Calculated properties

Gd2In5 (Cmmm) | DFT (r2SCAN) | volume per atom 25.2 A^3/atom
Ba2CeCu4O8 (Cmmm) | r²SCAN+U | volume per atom 13.7 A^3/atom
Pd₂Au₃In₃ (Pbam) | r²SCAN+rVV10 | volume per atom 17.8 A^3/atom
pyrochlore yttrium hafnate (Fd3̄m) | DFT (r2SCAN) | volume per atom 13.0 A^3/atom
Ga4SnSb2Te (I-42m) | HSEsol | volume per atom 28.6 A^3/atom
NaOCN (R3m) | DFT (r2SCAN) | volume per atom 13.8 A^3/atom; vs experimental value: volume 13.93 Å³/atom (diffraction)
AgMgGaTe₃ (I4̄2d) | DFT (r2SCAN) | volume per atom 31.7 A^3/atom
Hg₂ZnS₃ (Cc) | r²SCAN+rVV10 | volume per atom 23.2 A^3/atom
CaTa4O11 (P6322) | r²SCAN+rVV10 | volume per atom 12.8 A^3/atom; vs experimental value: volume 12.81 Å³/atom (diffraction)
CaCr(PO₄)₂ (C2/m) | r²SCAN+U | volume per atom 11.7 A^3/atom
As₄Te₃Se₃ (R3m) | r²SCAN+D4 | volume per atom 25.8 A^3/atom
MgPtF₆ (Fm3̄m) | DFT (r2SCAN) | volume per atom 14.9 A^3/atom